DFT results

GGA-PBEsol run on orthorhombic ordered Mg0.4Hg0.6O (space group Imm2, no. 44) finished: enthalpy of formation = -1.21 eV/atom
r2SCAN meta-GGA run on cubic YIn3 (space group Pm-3m, no. 221), cell parameters taken from YTl3 finished: mean nearest-neighbour distance = 3.347 Å, average distance from the In site to its 12 nearest neighbors = 3.347 Å
DFT-LDA run on rhombohedral CdSnO3 (space group R32, no. 155) finished: theoretical electronic band gap = 0.47 eV; vs observed: CdSnO3 (perovskite): band gap 3.0 eV
GGA-PBE run on tetragonal ordered PbZr0.5Hf0.5O3 (space group P4/mmm, no. 123), P = 3 GPa finished: lattice parameter a = 5.863 Å, lattice parameter c = 4.145 Å, crystallographic density Dx = 9.092 g/cm3, mean nearest-neighbour distance = 2.240 Å, shortest Hf–neighbor distance in the first coordination shell = 2.065 Å, distance from Hf to its farthest first-shell neighbor = 2.072 Å
PET-MAD-S 1.6 (machine-learned potential) run on MgGeN2 (space group R-3m) finished: enthalpy of formation = -0.52 eV/atom
GGA-PBE run on tetragonal KCoO2 (space group I-4, no. 82), +1.5% (001) biaxial strain finished: total magnetic moment per atom = 0.00 μ_B/atom
GGA-PBE run on Na2KS3 (space group Amm2) finished: hole effective mass (harmonic mean over directions) = 1.429 m_0
LAK run on tetragonal ordered Ge0.25Si0.75 (space group P-4m2, no. 115) finished: cell volume per atom = 21.2 Å³/atom
DFT-LDA run on orthorhombic Pd3AlPb2Br2 (space group Imm2, no. 44), P = 4.5 GPa finished: cell volume per atom = 20.5 Å³/atom
GGA-PBEsol run on Ti3Mo3C4Si2 (space group P3m1), +0.8% biaxial strain in the (0001) plane finished: lattice strain perpendicular to the (0001) planes = -0.778 %
GGA-PBEsol run on rhombohedral CuAlSe2 (space group R-3m, no. 166) finished: cell volume per atom = 21.7 Å³/atom; vs observed: CuAlSe2 (I-42d): volume 21.54 Å³/atom (diffraction)
GGA-PBE run on monoclinic Mg2ZnO3 (space group C2/m, no. 12) finished: energy relative to the ordered Immm structure = 0.940 meV per atom
GW (G₀W₀@PBEsol) run on trigonal SnTiS4 (space group P-3m1, no. 164) finished: theoretical direct band gap = 1.575 eV
vdW-DF-cx run on tetragonal ZrSe2 (space group P42/nmc, no. 137) (remark: doubtful: the result may have an error that comes from the set-up or the analysis) finished: average electron effective mass = 0.21 m_0
GGA-PBE run on orthorhombic TiW2NbO8 (space group Pmmm, no. 47) finished: theoretical electronic band gap = 0.00 eV
PET-OMat-S (machine-learned potential) run on tetragonal Hf2Nb2TiC5 (space group I4mm, no. 107) (remark: without LO-TO splitting) finished: ω_max(Γ) = 676 cm⁻¹
GGA-PBEsol run on rhombohedral ordered Sc0.6In0.4N (space group R-3m, no. 166), +1.5% (0001) biaxial strain finished: lattice parameter a = 3.282 Å, lattice parameter c = 38.59 Å, crystallographic density Dx = 6.012 g/cm3, mean nearest-neighbour distance = 2.272 Å, shortest In–neighbor distance in the first coordination shell = 2.330 Å, distance from In to its farthest first-shell neighbor = 2.332 Å
GGA-PBEsol run on monoclinic Na5InSe2S2 (space group P21, no. 4) finished: shortest Na–neighbor distance in the first coordination shell = 2.712 Å, distance from Na to its farthest first-shell neighbor = 3.714 Å
r2SCAN meta-GGA run on orthorhombic In3GaNSb3 (space group Amm2, no. 38) finished: enthalpy of formation = -0.02 eV/atom
MACE-MPA-0 (machine-learned potential) run on trigonal TaCoTi (space group P3m1, no. 156) finished: C44 = 52.82 GPa, ν (Hill average) = 0.404, longitudinal sound velocity vl (polycrystalline) = 4.203 km/s, isotropic aggregate VS = 1.686 km/s, θD^el = 232.0 K
GGA-PBEsol run on γ-Bi2Sn2O7, +4.5% (001) biaxial strain finished: cell volume per atom = 14.4 Å³/atom
PBE+D3(BJ) run on AlBAs2 (space group Amm2) finished: crystallographic density Dx = 3.748 g/cm3, mean nearest-neighbour distance = 2.081 Å, lattice parameter a = 6.910 Å, b-axis lattice constant = 3.647 Å, lattice parameter c = 19.79 Å, average distance from the As site to its first coordination shell = 2.076 Å
GGA-PBE run on orthorhombic ordered ZrGe0.5Si0.5O4 (space group Cmmm, no. 65) finished: theoretical electronic band gap = 1.27 eV
PET-OMat-S (machine-learned potential) run on monoclinic Ge3N2P2 (space group P21/m, no. 11) finished: cell volume per atom = 17.3 Å³/atom
SCAN run on orthorhombic Re3B (space group Cmcm, no. 63) finished: electronic density of states near the Fermi level (within about 0.2 eV) = 0.538 states/eV per atom
GGA-PBE run on monoclinic YSc2In3N6 (space group Cm, no. 8), +1.2% (001) biaxial strain finished: lattice parameter a = 17.23 Å, b-axis lattice constant = 3.368 Å, lattice parameter c = 5.725 Å, crystallographic density Dx = 6.470 g/cm3, mean nearest-neighbour distance = 2.293 Å, shortest In–neighbor distance in the first coordination shell = 2.295 Å
HSE06@PBE run on trigonal In6P5As (space group P3m1, no. 156) finished: theoretical direct band gap = 0.797 eV
PBE+D3 run on trigonal ordered Ga0.5Al0.5As0.5Sb0.5 (space group P3m1, no. 156), -1.5% (0001) biaxial strain (remark: without LO-TO splitting) finished: ω_max(Γ) = 359 cm⁻¹
GGA-PBEsol run on CaCu5-type YCo5, -0.5% (0001) biaxial strain finished: lattice parameter a = 4.803 Å, lattice parameter c = 3.910 Å, crystallographic density Dx = 8.156 g/cm3, mean nearest-neighbour distance = 2.459 Å, shortest Y–neighbor distance in the first coordination shell = 2.773 Å, distance from Y to its farthest first-shell neighbor = 3.096 Å; vs observed: unstrained YCo5 (CaCu5 type, P6/mmm): a = 4.94, c = 3.98 Å; unstrained YCo5 (hexagonal, P6/mmm): density 7.69 g/cm³
r2SCAN meta-GGA run on monoclinic Pt3Pd2Ni3Si4 (space group Pm, no. 6), uniaxial ε_[001] = +1.5%, ε⊥ = 0 finished: electronic density of states near the Fermi level (within about 0.4 eV) = 0.204 states/eV per atom
GGA-PBEsol run on B1-MoN finished: enthalpy of formation = -0.22 eV/atom; vs observed: MoN (phase not stated): formation enthalpy -70 kJ/mol
GGA-PBE run on tetragonal GaAl2PAs2 (space group I-4m2, no. 119) finished: K0 = 70 GPa